Simulation summary

YMo2W2Cu3O12 in C2/m; DFT-HSE06; volume per atom: 11.0 Å³/atom
CaRu4Sn6 in I-42m; r²SCAN+SOC; volume per atom: 21.2 Å³/atom
Sn2SiGeO8 in I-4m2; BLYP; volume per atom: 12.2 Å³/atom
IrSn2 in Fm-3m; DFT-PBEsol; volume per atom: 21.3 Å³/atom; vs lab value: volume = 21.22 Å³/atom (diffraction)
GeScBiTe4 in I-4m2; PET-OMat-S (machine-learned potential); volume per atom: 32.2 Å³/atom
BaAu6Ge in R-3m; MACE-MPA-0 (machine-learned potential); volume per atom: 23.6 Å³/atom
Fr3Bi in I4/mmm; DFT-PBEsol; volume per atom: 51.6 Å³/atom
Ti4IrRh in P4/mmm; PET-OMat-S (machine-learned potential); volume per atom: 15.5 Å³/atom
ordered GaSb0.5As0.5 in Cmmm; DFT-r2SCAN; volume per atom: 27.2 Å³/atom
NdTeCl in P4/nmm; DFT-PBEsol; volume per atom: 26.1 Å³/atom
Hf4AuS8 in F-43m; DFT-PBEsol; volume per atom: 21.6 Å³/atom
ZrTaCo3Ni in R3m; DFT-r2SCAN (remark: doubtful); volume per atom: 13.4 Å³/atom
Y4Co2NiGa in Pmm2; PET-OMat-S (machine-learned potential); volume per atom: 20.9 Å³/atom
ordered Ba0.5Sr1.5MgS2Br2 in Amm2; DFT-PBEsol; volume per atom: 26.8 Å³/atom
ordered CuCNSe0.5S0.5 in Pm; DFT-HSE06; volume per atom: 19.2 Å³/atom
Co2PdPtNi8 in C2/m; DFT-HSE06 (remark: doubtful); volume per atom: 12.1 Å³/atom
Au3Ag2Sn2 in C2/m; DFT-PBEsol; volume per atom: 19.0 Å³/atom
VB in I41/amd; MACE-MPA-0 (machine-learned potential); volume per atom: 9.1 Å³/atom; vs lab value: VB (Cmcm): volume = 9.43 Å³/atom (diffraction)
MnPtCo2Ni4B8 in Cm; DFT-r2SCAN; volume per atom: 8.2 Å³/atom
Ta5W4Pt in P4/mmm; DFT-PBEsol; volume per atom: 16.5 Å³/atom
Ti4Ag5Au in Amm2; DFT-PBEsol; volume per atom: 16.6 Å³/atom
Nb2C in Pnma; PET-OMAD-S (machine-learned potential); volume per atom: 13.8 Å³/atom
ordered Ga0.5Al0.5P0.25Sb0.25As0.5 in Pm; r²SCAN+D3(BJ); volume per atom: 23.4 Å³/atom
ordered Cu2HgSiTe3.5S0.5 in P1; DFT-PBEsol; volume per atom: 26.3 Å³/atom